InAl<sub>5</sub>N<sub>6</sub> in C2/m, No. 12 by PET-OMat-S (machine-learned potential) -> volume 9.2 Å³/atom
CdTe (cadmium telluride), (110) facet, thickness t = 11.7 Å by RPBE (remark: doubtful: it includes the strain energy of another functional's geometry) -> surface energy per unit area 0.13 J m⁻²
Zn4S3Se in P3m1 by mBJ -> theoretical widest DOS gap near the Fermi level E<sub>F</sub> 3.285 eV, theoretical HOMO-LUMO energy gap ΔE<sub>HL</sub> 3.285 eV
GeSi<sub>2</sub>N<sub>4</sub> in P2<sub>1</sub>/m, No. 11, neutral native nitrogen interstitial (N<sub>i</sub>), cell size N<sub>atoms</sub> = 28 by DFT-PBE -> total magnetization of the cell 1 Bohr magnetons, maximum spin magnetic moment on a single atom 0.544 Bohr magnetons
HfGa2-type TiAl<sub>2</sub> by DFT-PBE -> volume 15.9 Å³/atom [expt.: TiAl2 (Cmmm): volume 16.09 Å³/atom (diffraction)]
rock salt hafnium carbide (001) surface in Fm-3m, No. 225, thickness t = 9.2 Å by DFT-PBEsol (remark: doubtful: it includes the strain energy of another functional's geometry) -> surface energy per unit area 1.97 J m⁻² [expt.: HfC (phase not stated): mean surface energy 2.13 J/m² (1723 K, multiphase equilibrium)]
TiSnSe<sub>4</sub> in C2/m, No. 12 by rev-vdW-DF2 -> lowest zone-center optical phonon frequency (negative if imaginary) 40.04 cm-1
Ga<sub>2</sub>Al<sub>2</sub>SbAs<sub>3</sub> (11-20) surface in R3m, No. 160, thickness t = 10.4 Å by DFT-PBEsol (remark: doubtful: it includes the strain energy of another functional's geometry) -> surface energy per unit area 0.66 J m⁻²
LaNi<sub>2</sub>P<sub>2</sub> (100) surface in I4/mmm, No. 139, thickness t = 7.9 Å by DFT-r2SCAN -> near-Fermi-level density of states (DOS, window half-width ≈ 0.2 eV) 0.693 states/eV per atom
γ-InSe in R3m, Ge substituting for In (site 1 of 2), 1 in 14 by vdW-DF2 (remark: doubtful: it includes the strain energy of another functional's geometry) -> substitution energy 1.12 eV
TaS2, Nb substituting for Ta in a sheet, under +4% of biaxial strain in its plane, 1 in 12 by DFT-PBE -> electron work function 6.02 eV
NiAg<sub>2</sub>Cu<sub>2</sub>Al<sub>5</sub> (010) surface in Cm, No. 8, thickness t = 6.1 Å by DFT-r2SCAN (remark: doubtful) -> near-Fermi-level density of states (DOS, window half-width ≈ 0.2 eV) 0.387 states/eV per atom